According to PBE+U, RhCoO3 (Cmcm) has a maximum site-projected spin moment of 2.740 μ_B. Experiment gives unstrained V2O3 (R-3c) an ordered moment of 1.2 μB (for V). According to LDA, corundum divanadium trioxide (R-3c) (+4.5% shear, axes [0001] and [1-100]) has a maximum site-projected spin moment of 0.963 μ_B. According to GGA-PBEsol, Cr2Ca2O5 (Pbam) ((001) plane strained biaxially by -1%) (remark: not the ground state) has a maximum site-projected spin moment of 2.156 μ_B, an E(ε) − E(0) of 1.215 meV/atom and an average of the two in-plane principal stresses (tension taken as positive) of -1.642 GPa. At the PBE+D2 level, MnNiCl2I2 (Cm) (+2.4% uniaxial strain along [001]) shows a maximum site-projected spin moment of 4.296 μ_B. At the PBE+U level, K8Cu3Co2O10 (Cm) shows a maximum site-projected spin moment of 1.820 μ_B. According to PBE+U, CdV2P4O14 (P-1) has a maximum site-projected spin moment of 1.910 μ_B. According to PBE+U, NiZnCsF6 (Imma) has a maximum site-projected spin moment of 2.300 μ_B. As measured, unstrained MnPS3 (C2/m) has an ordered moment of 4.43 μB (for Mn, by neutron diffraction). At the TASK level, manganese thiophosphate (C2/m) ((001) plane strained biaxially by +0.8%) shows a maximum site-projected spin moment of 4.428 μ_B.